Simulation summary

When TbPd3PtCd3 (space group R-3m) is calculated with r2SCAN meta-GGA, the cell volume per atom is 17.9 Å3/atom.

When Co3O5(OH) (space group Pmn2_1) is calculated with r2SCAN meta-GGA, the cell volume per atom is 7.8 Å3/atom.

We ran r2SCAN meta-GGA on LiMg2Rh (space group Fm-3m) and found that its cell volume per atom is 15.9 Å3/atom.

We ran DFT (PBE) on KAgS (space group I4/mmm) and found that its cell volume per atom is 34.9 Å3/atom.

When CsOH·4H2O (space group P1) is calculated with r2SCAN+rVV10, the cell volume per atom is 9.5 Å3/atom.

When Fe7Ga (space group Fm-3m) is calculated with r2SCAN meta-GGA, the cell volume per atom is 12.2 Å3/atom.

When TlZnPS4 (space group I222) is calculated with r2SCAN+rVV10, the cell volume per atom is 24.8 Å3/atom.

When Bi2Nb3Te5 (space group I-43m) is calculated with r2SCAN+rVV10, the cell volume per atom is 24.7 Å3/atom.

We ran r2SCAN meta-GGA on MgMn4CoNi4 (space group P4/m) and found that its cell volume per atom is 12.4 Å3/atom.

We ran r2SCAN meta-GGA on TlCuCoS2 (space group Cc) and found that its cell volume per atom is 20.7 Å3/atom.

We ran r2SCAN meta-GGA on Li2MgTiO4 (space group I-4m2) and found that its cell volume per atom is 8.9 Å3/atom.

When RbBaLuF6 (space group P-6) is calculated with DFT (PBEsol), the cell volume per atom is 15.0 Å3/atom.

We ran r2SCAN meta-GGA on Li3PS4 (lithium tetrathiophosphate) (space group Pmc2_1) and found that its cell volume per atom is 19.6 Å3/atom.

We ran DFT (PBE) on SbBO3 (space group C2) and found that its cell volume per atom is 19.1 Å3/atom.

We ran r2SCAN meta-GGA on NaCoS2 (space group R-3m) and found that its cell volume per atom is 16.1 Å3/atom.

When TlSn2IrS6 (space group C2/m) is calculated with r2SCAN+rVV10, the cell volume per atom is 25.8 Å3/atom.

We ran r2SCAN+rVV10 on CsTlI3 (space group Pm-3m) and found that its cell volume per atom is 46.2 Å3/atom.

When Er6AcIr2Po2 (space group Imm2) is calculated with r2SCAN meta-GGA, the cell volume per atom is 28.1 Å3/atom.

We ran r2SCAN+rVV10 on RbCd2Zn2Sb3 (space group P6_3/mmc) and found that its cell volume per atom is 29.7 Å3/atom.

When OsO2F (space group Imma) is calculated with r2SCAN meta-GGA, the cell volume per atom is 13.1 Å3/atom.

We ran r2SCAN+rVV10 on CsTl4F5 (space group I4) and found that its cell volume per atom is 22.2 Å3/atom.

We ran r2SCAN meta-GGA on K2PtAs2 (space group Cmcm) and found that its cell volume per atom is 27.3 Å3/atom.

We ran r2SCAN+rVV10 on Rb2NaAu3As2 (space group R-3m) and found that its cell volume per atom is 26.5 Å3/atom.

Experimentally, HfO2 (P21/c) has a volume of 11.53 Å³/atom (diffraction). When anatase hafnium dioxide is calculated with r2SCAN meta-GGA, the cell volume per atom is 14.0 Å3/atom.